Simulation summary

| Compound | Symmetry | Theory | Shear modulus μ [GPa] | E [GPa] | ν | Volumetric mass density [g/cc] | Bulk modulus under hydrostatic loading [GPa] | Universal elastic anisotropy index | expt. |
|---|---|---|---|---|---|---|---|---|---|
| La4CuO7 | C2/m, monoclinic | r2SCAN meta-GGA | 55.1 | 145 | 0.31 | 6.67 | 123 | 1.0 | - |
| Y3PtAl3Si2 | P-62m, hexagonal | r2SCAN meta-GGA | 66.6 | 165 | 0.24 | 5.71 | 104 | 0.68 | - |
| MgInVO4 | P4122, tetragonal | r2SCAN+U | 61.0 | 164 | 0.34 | 5.23 | 171 | 1.1 | - |
| SmIr2P2 | P4/nmm | r2SCAN meta-GGA | 85.3 | 224 | 0.31 | 12.1 | 199 | 0.21 | - |
| Ca2CrO3(PO4) | Cm, monoclinic | r2SCAN+U | 32.8 | 87.2 | 0.33 | 3.01 | 84.6 | 2.1 | - |
| bismuth telluride (Bi2Te3) | R3m, rhombohedral | r2SCAN+rVV10 | 15.6 | 39.7 | 0.27 | 7.50 | 27.8 | 0.38 | Bi2Te3 (R-3m): shear modulus = 18 GPa (polycrystal, 300 K, resonant ultrasound), Young's modulus = 47 GPa (polycrystal, 300 K, resonant ultrasound), density = 7.73 g/cm³ (298 K); Bi2Te3 (alpha, rhombohedral tetradymite, R-3m): bulk modulus = 32.5 GPa |
| NiRhBO5 | P-1, triclinic | r2SCAN+U | 93.4 | 237 | 0.27 | 5.56 | 165 | 0.55 | - |
| In2BiP | I-42d, tetragonal | r2SCAN+rVV10 | 23.9 | 62.2 | 0.30 | 6.29 | 51.3 | 0.66 | - |
| α-strontium germanate | - | r2SCAN meta-GGA | 38.2 | 97.2 | 0.27 | 4.33 | 68.5 | 0.58 | SrGeO3 (Pm-3m): bulk modulus = 203 GPa (powder, synchrotron X-ray diffraction at 22-55 GPa); SrGeO3 (triclinic, P-1): density = 4.47 g/cm³ (direct density measurement) |
| Sr4ScTi3O12 | Im-3m, cubic | r2SCAN meta-GGA | 106 | 263 | 0.25 | 4.90 | 173 | 0.05 | - |
| C14H18 | P21/c, monoclinic | r2SCAN+rVV10 | 6.1 | 15.6 | 0.28 | 1.21 | 11.6 | 3.7 | - |
| HfAu2Zn8 | Immm, orthorhombic | r2SCAN meta-GGA | 31.0 | 83.8 | 0.35 | 10.4 | 94.7 | 2.5 | - |
| YTi2Co2 | I4/mmm | r2SCAN meta-GGA | 40.3 | 110 | 0.36 | 6.00 | 129 | 0.66 | - |
| MoPt3 | Pmmn, orthorhombic | r2SCAN meta-GGA | 104 | 279 | 0.34 | 18.6 | 290 | 0.63 | - |
| LaCuZnFeO6 | Pc, monoclinic | r2SCAN+U | 42.5 | 115 | 0.35 | 6.29 | 111 | 2.5 | - |
| ordered Ga0.25Al0.75N | P-43m, cubic | r2SCAN meta-GGA | 126 | 315 | 0.25 | 4.03 | 207 | 1.2 | - |